Computed values

rhombohedral Co$_{3}$PtGeSi$_{3}$ in R3
functional: DFT-PBE
unit-cell parameter a: 6.463 angstrom
c: 8.094 angstrom

Fe6Al2C in P4/mmm, Mn substituting for Fe (14-fold site), 1 in 24
functional: DFT-PBEsol
unit-cell parameter a: 3.757 angstrom
c: 6.871 angstrom
⟨d$_{NN}$⟩ (dopant site, 2-fold coordination): 1.886 angstrom
relative change in volume per atom: 0.262 %

trigonal Hf$_{2}$Zr$_{3}$TaN$_{6}$ in P3m1
functional: DFT-r2SCAN
unit-cell parameter a: 3.126 angstrom
c: 16.45 angstrom

InGa3As4 in P-43m, Si substituting for As, 12.5% Si
functional: DFT-r2SCAN
unit-cell parameter a: 5.770 angstrom
⟨d$_{NN}$⟩ (dopant site, 4-fold coordination): 2.436 angstrom
relative change in volume per atom: -0.456 %

MgZn3O4 in P3m1
functional: DFT-PBE
unit-cell parameter a: 3.293 angstrom
c: 21.04 angstrom

lautite (CuAsS)
functional: DFT-PBEsol
unit-cell parameter a: 11.26 angstrom
unit-cell edge length b: 3.754 angstrom
c: 5.358 angstrom
crystal density: 5.002 g cm⁻³
nearest-neighbor distance averaged over all atoms: 2.262 angstrom
closest atom–atom distance: 2.249 angstrom
expt.: a = 11.356, b = 3.754, c = 5.453 Å (diffraction, on the paper's own axes); CuAsS (lautite, Pna21): density = 4.9 g/cm³ (measured)

trigonal ordered Zr$_{0.5}$Hf$_{0.5}$S$_{1.5}$Se$_{0.5}$ in P3m1, Bi$_{Se}$ defect, on 1 of 4 sublattice sites
functional: PBE+D3(BJ)
unit-cell parameter a: 3.610 angstrom
c: 12.14 angstrom
⟨d$_{NN}$⟩ (dopant site, 3-fold coordination): 3.093 angstrom
relative change in volume per atom: 0.915 %

trigonal ZrV$_{2}$N$_{3}$ in P$\bar{3}$m1
functional: DFT-r2SCAN
unit-cell parameter a: 3.042 angstrom
c: 7.314 angstrom
crystal density: 6.661 g cm⁻³
nearest-neighbor distance averaged over all atoms: 2.116 angstrom
closest atom–atom distance: 2.092 angstrom